r2SCAN gives MgNi2 (Fd-3m) a formation energy per atom of -0.17 eV atom⁻¹. Measurements on MgNi2 (P63/mmc) find a formation enthalpy of -53.09 kJ/mol (calorimetry).
MACE-MPA-0 (machine-learned potential) predicts that BaCuAs (I4_1md, no. 109) has a formation energy per atom of -0.73 eV atom⁻¹.
LAK gives Sr2FeNbO6 (Fm-3m) (remark: doubtful: it includes the strain energy of another functional's geometry) a formation energy per atom of -2.96 eV atom⁻¹.
PET-OMAD-S (machine-learned potential) gives Hf6C3N (C2) a formation energy per atom of -1.06 eV atom⁻¹.
HSE06 predicts that K2CdCl2Br2 (I4/mmm, no. 139) (remark: doubtful: it includes the strain energy of another functional's geometry) has a formation energy per atom of -1.62 eV atom⁻¹.
r²SCAN+rVV10 predicts that Ru5Al6 (Immm, no. 71) has a formation energy per atom of -0.61 eV atom⁻¹.
r2SCAN gives HfV2NiSi2 (R-3m, no. 166) a formation energy per atom of -0.10 eV atom⁻¹.
optB88-vdW gives Re5Si (Cmmm, no. 65) a formation energy per atom of 0.21 eV atom⁻¹.
r²SCAN+SOC predicts that beta-molybdenum digermanide (I4/mmm, no. 139) has a formation energy per atom of -0.10 eV atom⁻¹.
HSE06 predicts that CuAg4 (Immm, no. 71) has a formation energy per atom of 0.05 eV atom⁻¹.
PBEsol predicts that Cs2InI5 (P4/mmm) has a formation energy per atom of -1.23 eV atom⁻¹.
r²SCAN-L gives MoNi7 (Fm-3m, no. 225) (remark: doubtful: it includes the strain energy of another functional's geometry) a formation energy per atom of 0.05 eV atom⁻¹.